titanium molybdenum nitride (TiMoN) (space group I4_1md, #109), (110) surface plane, 5.9 Å film; GGA-PBEsol; electron work function: 3.60 eV
indium aluminum gallium telluride (In2AlGaTe4) (space group P3m1, #156); PET-OMat-S+D3(BJ) (machine-learned potential); E_form: -0.29 eV atom⁻¹
Ag2S (space group P43212), (100) surface, 4.5 Å film; r²SCAN; IP: 5.10 eV
diantimony tritelluride (space group Pnma, #62), neutral tellurium monovacancy (site 3 of 3), 40-atom cell; PBE+D3(BJ); mean radial shift ⟨Δr⟩ of the defect's first neighbours (negative if inward): -0.101 Å; displacement d_max of the most displaced host atom: 0.248 Å
L1₂-ordered Pt3Ag; r²SCAN+rVV10 (remark: doubtful: it includes the strain energy of another functional's geometry); E_form: 0.01 eV atom⁻¹
PtSeTe(11-20) surface (space group P3m1, #156), 7.8 Å film; LDA; electron work function: 5.27 eV
thallium monochloride (space group Fm-3m, #225), neutral chlorine monovacancy, 32-atom cell, Cl-rich; GGA-PBE; E_form: 3.13 eV
Sn2TaS5Se, two-dimensional crystal; r²SCAN; electronic density of states near the Fermi level (within about 0.4 eV): 0.207 states/eV per atom
Sb2Se2Te, neutral selenium monovacancy in a sheet, 35-atom cell; LDA; IP: 5.25 eV
gold gallium telluride (AuGaTe2) (space group P3m1, #156); LDA; length of lattice vector a: 4.392 Å; c-axis lattice parameter: 7.056 Å
PdK2Br3Cl (space group Amm2, #38); GGA-PBEsol (remark: doubtful); total (electronic + ionic) dielectric constant: 5.6
potassium palladium oxide (KPd2O3) (space group R-3m, #166); GGA-PBE (remark: doubtful); hole conductivity effective mass (directional harmonic mean): 1.157 m_0
InGaAlAs3 (space group Imm2), (100) surface, 4.1 Å film; GGA-PBE; conduction band minimum below the vacuum level: 3.48 eV
copper(001) surface (space group Fm-3m, #225), 3.6 Å film; GGA-PBEsol; electron work function: 4.77 eV; vs lab value: work function = 4.59 eV (fcc, single crystal, (001) face)
trigonal Se (space group P3221), neutral Se interstitial, 27-atom cell, from the pure elements; LDA (remark: doubtful: it includes the strain energy of another functional's geometry); E_form: 1.70 eV
magnesium thioindate (space group I4_1/amd, #141), silicon atom occupying an indium lattice site, 1 in 8; RPBE (remark: doubtful: it includes the strain energy of another functional's geometry); substitutional energy: 1.57 eV
Zr2InN3 (space group Immm); PW91; electronic density of states near the Fermi level (within about 0.4 eV): 0.334 states/eV per atom
stannic selenide (space group Fd-3m, #227); SevenNet-l3i5 (machine-learned potential); E_form: -0.34 eV atom⁻¹; vs lab value: SnSe2 (P-3m1): formation enthalpy = -120 kJ/mol, or -0.43 eV/atom (298 K, thermochemical tables)
ruthenium iridium oxide (RuIr3O8) (space group Cmmm, #65); GGA-PBEsol; atomic volume: 10.5 Å³ per atom
copper silver indium selenide (CuAgIn2Se4) (space group I-4, #82); r²SCAN+rVV10; elastic Debye temperature θ_D: 195.3 K
scandium indium nitride (Sc2InN3) (space group Immm, #71), (010) surface plane, 9.2 Å film; r²SCAN; average nearest-neighbor distance: 2.225 Å; film thickness (nucleus to nucleus): 6.872 Å; minimum interatomic distance: 2.172 Å
ordered Hf0.5Zr0.5O2 (space group P2_1/c, #14); GGA-PBE; minimum interatomic distance: 2.100 Å
gadolinium orthogallate(001) surface (space group C2/m, #12), 5.8 Å film; GGA-PBEsol; conduction band minimum below the vacuum level: 4.92 eV
HfCaO2F2 (space group R3m, #160), neutral hafnium monovacancy, 24-atom cell, from the pure elements; LDA (remark: doubtful); E_form: 17.76 eV
ordered Si0.5Sn0.125Ge0.375 (space group Pm-3m, #221); GGA-PBE (remark: doubtful: the cell and its end members may not have kept one structure); enthalpy of mixing ΔH_mix from the Fm-3m end members SiSn and SiGe: 42.59 meV per atom
ordered Sn0.5Ge0.5Te(010) surface (space group Cm, #8), 6.4 Å film; GGA-PBEsol; computed lowest direct band-gap energy E_dir: 0.546 eV
chalcopyrite magnesium silicon arsenide(110) surface, 4.2 Å film; HSEsol; conduction band minimum below the vacuum level: 4.10 eV
Nb3Co5Ni3 intermetallic (space group Cm, #8); LDA; electronic density of states near the Fermi level (within about 0.4 eV): 1.222 states/eV per atom; near-E_F spin polarization: -13.56 %; largest atomic spin magnetic moment: 0.348 μB
tantalum tin sulfide (TaSnS2) (space group P6_3/mmc, #194), neutral sulfur monovacancy, 32-atom cell; GGA-PBEsol; electronic density of states near the Fermi level (within about 0.4 eV): 0.334 states/eV per atom
ordered Cs0.2K0.8 (space group C2/m, #12); r²SCAN; density of states at the Fermi energy: 0.834 states/eV per atom
alpha-ZrSi (space group Pnma), W substituting for Zr, 25% W; GGA-PBE; electronic density of states near the Fermi level (within about 0.4 eV): 0.504 states/eV per atom
TiTaSi2 (space group R-3m), (11-20) surface, 3.6 Å film; r²SCAN (remark: doubtful: it includes the strain energy of another functional's geometry); surface energy σ: 1.83 J m-2